Simulation summary

S3SeTaW (P3m1)
functional: PBE
remark: doubtful: it includes the strain energy of another functional's geometry
formation energy per atom: -0.9 eV atom⁻¹

platinum silicide (Pt2Si) (Pnma)
functional: PBE
remark: doubtful: it includes the strain energy of another functional's geometry
formation energy per atom: -0.6 eV atom⁻¹
experiment: Pt2Si (I4/mmm): formation enthalpy -190 kJ/mol (298.15 K, calorimetry)

ordered In0.5Al0.5Sb (R3m)
functional: RPBE+D3
formation energy per atom: -0.1 eV atom⁻¹

potassium lead arsenide (K2PbAs2) (Ibam)
functional: rev-vdW-DF2
remark: doubtful: it includes the strain energy of another functional's geometry
formation energy per atom: -0.3 eV atom⁻¹

AuInSTe (I212121)
functional: rev-vdW-DF2
formation energy per atom: -0.2 eV atom⁻¹

WSnS4 (P-6m2)
functional: LDA
remark: doubtful: it includes the strain energy of another functional's geometry
formation energy per atom: -0.5 eV atom⁻¹

AuAg3Sn4 intermetallic (P2/m)
functional: PBE
remark: doubtful: it includes the strain energy of another functional's geometry
formation energy per atom: 0.0 eV atom⁻¹

ordered MoSi0.5Ge1.5 (Pm)
functional: PET-OMat-S (machine-learned potential)
formation energy per atom: -0.2 eV atom⁻¹

full-Heusler Ga2IrLi
functional: PBE
formation energy per atom: -0.5 eV atom⁻¹

zinc selenide (ZnSe)
functional: LDA
formation energy per atom: -0.7 eV atom⁻¹
experiment: formation enthalpy -163 kJ/mol (298 K)

barium strontium titanium oxide (BaSrTi2O6) (P4/mmm)
functional: PBE
formation energy per atom: -3.1 eV atom⁻¹

HLiO6P2 (R32)
functional: MACE-MPA-0 (machine-learned potential)
formation energy per atom: -1.6 eV atom⁻¹

gold bismuth fluoride (AuBiF4) (Cmmm)
functional: r²SCAN
formation energy per atom: -1.7 eV atom⁻¹

ordered VSn0.5Ge0.5 (Pmmm)
functional: PBE
remark: doubtful: it includes the strain energy of another functional's geometry
formation energy per atom: 0.1 eV atom⁻¹

strontium calcium zirconium oxide (SrCaZr2O6) (P4/mmm)
functional: LDA
remark: doubtful: it includes the strain energy of another functional's geometry
formation energy per atom: -3.5 eV atom⁻¹

GaPNSb (P3m1)
functional: PBEsol
formation energy per atom: 0.0 eV atom⁻¹

CHf2MoN2 (P-3m1)
functional: TPSS
remark: doubtful: it includes the strain energy of another functional's geometry
formation energy per atom: -1.1 eV atom⁻¹

TaAl intermetallic (Pm-3m)
functional: PBEsol
formation energy per atom: 0.1 eV atom⁻¹
experiment: TaAl (phase not stated): formation enthalpy -19.2 kcal/mol (298 K)

magnesium mercury zinc oxide (MgHgZn2O4) (P3m1)
functional: r²SCAN
remark: doubtful: it includes the strain energy of another functional's geometry
formation energy per atom: -1.6 eV atom⁻¹

ordered Mg0.5Zn0.5O (P-6m2)
functional: PBEsol
formation energy per atom: -2.1 eV atom⁻¹

calcium zinc arsenide (Ca3Zn4As4) (Immm)
functional: PET-OMAD-S (machine-learned potential)
formation energy per atom: -0.6 eV atom⁻¹

HfS3SeZr (P3m1)
functional: rev-vdW-DF2
formation energy per atom: -1.6 eV atom⁻¹

Fe2Pt3Ni3 (Pmm2)
functional: PET-OMat-S (machine-learned potential)
formation energy per atom: -0.2 eV atom⁻¹

magnesium silver phosphide (MgAgP) (Pnma)
functional: PBE
formation energy per atom: -0.3 eV atom⁻¹

NiAuSn8 (C222)
functional: PBE
remark: doubtful: it includes the strain energy of another functional's geometry
formation energy per atom: -0.1 eV atom⁻¹

strontium hafnium lead oxide (Sr2HfPbO6) (Amm2)
functional: PBEsol
formation energy per atom: -2.6 eV atom⁻¹

GeS2Se2Sn (Pm)
functional: LDA
formation energy per atom: -0.3 eV atom⁻¹

AsBiI2Pb (P-6m2)
functional: r2SCAN+rVV10
formation energy per atom: -0.2 eV atom⁻¹

tin zinc oxide (SnZnO2) (P4mm)
functional: PBE+D3(BJ)
formation energy per atom: -1.2 eV atom⁻¹

Na13LiMn2O9 (P3)
functional: PBE+U
formation energy per atom: -1.6 eV atom⁻¹

C3Ge2Si4Sn (R3m)
functional: LDA
remark: doubtful: it includes the strain energy of another functional's geometry
formation energy per atom: 0.1 eV atom⁻¹

titanium cobalt platinum silicide (TiCoPt3Si10) (R3m)
functional: r²SCAN
remark: doubtful: it includes the strain energy of another functional's geometry
formation energy per atom: -0.4 eV atom⁻¹